{"formula": "SnHfZnMgO6", "sg": "No. 146", "case": "uniaxial [0001] strain of -1.2%", "xc": "LDA", "calculated electronic band gap [eV]": 3.14}
{"formula": "ordered In0.125Ga0.625Al0.25As", "sg": "No. 8", "xc": "rSCAN", "remark": "doubtful: it includes the strain energy of another functional's geometry", "E_form [eV atom⁻¹]": -0.47}
{"formula": "Al3IrRu4NbTi", "sg": "No. 38", "xc": "PBEsol", "a-axis lattice constant [angstrom]": 3.061, "b-axis lattice constant [angstrom]": 4.296, "lattice parameter c [angstrom]": 21.24, "crystallographic density D_x [g/cc]": 9.730, "average nearest-neighbour interatomic distance [angstrom]": 2.558}
{"formula": "sillimanite (Al2SiO5)", "sg": "No. 62", "case": "+3% biaxial strain parallel to (100)", "xc": "HSE06@PBE", "calculated direct band gap [eV]": 6.764, "expt.": "unstrained Al2SiO5 (Pnma): band gap 9.1 eV (single crystal, XPS valence edge plus core-level electron energy loss onset)"}
{"formula": "CoCrSeTe", "sg": "No. 156", "xc": "PBEsol", "calculated electronic band gap [eV]": 0.00}
{"formula": "Sc5InN6", "sg": "Cmmm", "case": "+0.75% biaxial strain in the (100) plane", "xc": "PET-OMAD-S (machine-learned potential)", "average volume per atom [Å³/atom]": 11.5}
{"formula": "V2Ti2CN", "sg": "No. 12", "case": "+0.5% biaxial strain parallel to (001)", "xc": "r²SCAN", "longest N–neighbour distance in the first coordination sphere [angstrom]": 2.074, "ε_zz (z normal to the (001) plane) [%]": -0.300}
{"formula": "TaHfBa2O6", "sg": "No. 123", "case": "uniaxial [001] strain of -3.6%", "xc": "PBE", "E(ε) − E(0) [meV per atom]": 20.26, "σ (uniaxial, tension positive) [GPa]": -12.93}